DFT results

crystal, symmetry, system, theory, remark, result, experimental value
Na3As-type Na3P, -, -, PET-OMAD-S (machine-learned potential), -, bulk modulus B0 25 GPa, "bulk modulus = 26.5 GPa (hexagonal Na3As-type, powder, 300 K, XRD pressure-volume data)"
Na6MnTe4, P63mc, spin-paired calculation, PBEsol+U, doubtful: it includes the strain energy of another functional's geometry, energy difference ΔE with respect to the ferromagnetically initialised state 4483 meV per Mn atom, -
CuSe, F-43m, -, revTPSS, -, electronic density of states near the Fermi level (within about 0.2 eV) 0.794 states/eV per atom; Fermi-surface average of vF 5.363 10⁵ m/s; energy difference ΔE with respect to the P63/mmc phase 3.83 meV/atom, -
MgZn2O3, Cmc21, "Cmc21 ordered phase, 33% dissimilar pairs", RPBE, doubtful: it includes the strain energy of another functional's geometry, total energy minus that of the Cmc21 configuration in which 56% of pairs are unlike 2.874 meV/atom, -
Fe2CoNi, P3m1, -, PBE, -, "electronic density of states near the Fermi level (within about 0.2 eV) 1.034 states/eV per atom; Fermi-surface average of vF 2.459 10⁵ m/s; spin polarisation near the Fermi level -62.55 %; maximum atom-resolved spin moment 2.500 Bohr magnetons; direction-averaged Drude plasma frequency 5.246 eV; ħω_p,ab 5.419 eV", -
Ga3AlAs4, Pmm2, -, PBEsol, -, calculated energy gap 0.8 eV, "Ga0.75Al0.25As (alloy, F-43m): band gap = 1.81 eV (film, 300 K, direct, reflectivity)"
GeBiSb3Te7, P3m1, -, r²SCAN+rVV10, -, hole conductivity effective mass (directional harmonic mean) 0.087 m_0, -
W3Mo5N8, Pmm2, "Pmm2 ordered phase, 31% dissimilar pairs", r²SCAN+SOC, doubtful: it includes the strain energy of another functional's geometry, relative energy vs. Pm ordering -49.10 meV/atom, -
Ta2O5, Cmmm, "(100) biaxial strain, ε = -1%", PET-MAD-S 1.6 (machine-learned potential), -, strain energy 4.262 meV/atom; average in-plane stress (tensile positive) -5.020 GPa, -
BiScO3, R3c, "(0001) biaxial strain, ε = -1%", mBJ, -, electron effective mass 0.71 m_0, -
CaV2O4, Pnma, -, PBE+U, -, lattice parameter a 9.284 Å; unit-cell parameter b 3.097 Å; unit cell dimension c 10.82 Å, "a = 9.2, b = 3.01, c = 10.66 Å (diffraction, on the paper's own axes)"
Bi2Se3, Pnma, -, rev-vdW-DF2, doubtful, hole conductivity effective mass (directional harmonic mean) 0.321 m_0, "Bi2Se3 (R-3m): hole mass = 0.25 m_e (density-of-states, from transport)"
MnFePdNi5, P4/mmm, "(100) biaxial strain, ε = -1.6%", MACE-MPA-0 (machine-learned potential), -, average volume per atom 12 Å³/atom, -
NaTaO3, R-3, -, PBE, doubtful, hole conductivity effective mass (directional harmonic mean) 3.458 m_0, -
Sn2GeSi, P-4m2, -, PBE+D3(BJ), -, bulk modulus B0 50 GPa, -
TaPd3, Pm-3m, -, PET-OMat-S (machine-learned potential), -, average volume per atom 16 Å³/atom, TaPd3 (I4/mmm): volume = 15.01 Å³/atom (diffraction)